Calculated properties

Formula, Space group, Case, Functional, Remark, Result, experiment
Ti2MoGe2, P4/mbm, "(100) slab, slab thickness = 13.2 Å", LDA, -, work function 4.19 eV, -
InAlAs2, P3m1, "Mg_Al, on 1 of 9 sublattice sites", rMS-RPBEl, -, substitution energy 0.38 eV, -
Nb2Si, I4/mcm, "(101) slab, slab thickness = 7.8 Å", LDA, doubtful: it includes the strain energy of another functional's geometry, surface energy 2.72 J/m2, -
La2Pd3Zn6, P31m, "neutral Zn interstitial, 33-atom cell", GGA-PBEsol, -, density of states within about 0.4 eV of the Fermi level 0.467 states/eV per atom, -
TaGaOCl4, C2, "isolated sheet, 1L", HSE, -, computed band gap 2.75 eV, -
NdPdSb2, P4/nmm, -, GGA-PBEsol, -, lattice constant a 4.386 Å; lattice constant c 9.797 Å, "a = 4.44, c = 9.703 Å (diffraction)"
Hf2CSb, P63/mmc, "neutral V_C, 32-atom supercell, referenced to the pure elements", GGA-PBEsol, -, formation energy 3.09 eV, -
Mg3MoN3, Cmcm, "Ge_N (site 2 of 2), on 1 of 12 sublattice sites", HSE, -, computed gap between filled and empty levels 0.000 eV, -
HfVAu4, P4/mmm, "(101) slab, slab thickness = 9.6 Å", r²SCAN, -, mean distance to the nearest neighbour 2.772 Å; distance between the film's outermost nuclei 8.642 Å; shortest distance between two atoms 2.695 Å, -
Na2AgBi3ZrS8, C2/m, -, r²SCAN, -, volume 24.2 Å³/atom, -
Co2Hf3Si4, C2/m, "neutral V_Co, simulation box of 27 atoms", r²SCAN, -, mean outward shift of the defect site's first shell of neighbours -0.080 Å; largest shift of a host atom 0.124 Å, -
Pt5Al, P-62m, "neutral V_Pt (next to 2 Al and 10 Pt), simulation box of 36 atoms", r²SCAN, -, mean outward shift of the defect site's first shell of neighbours -0.058 Å; largest shift of a host atom 0.073 Å, -
YMnGeO5, P-1, "neutral V_Y, simulation box of 32 atoms", r²SCAN, -, mean outward shift of the defect site's first shell of neighbours 0.227 Å; largest shift of a host atom 0.496 Å, -
Zr3Ge2, P4/mbm, "neutral V_Zr (6-fold site), 30-atom host supercell, Zr-rich regime", r²SCAN, -, formation energy 3.74 eV, -
ScRhAu2, P4/mmm, "Mg substituting for Sc, 1 in 8", GGA-PBEsol, -, substitution energy 1.11 eV, -
Rb2CdF4, I4/mmm, "(001) surface, 20.7 Å film", GGA-PBEsol, -, computed smallest direct gap 4.595 eV, -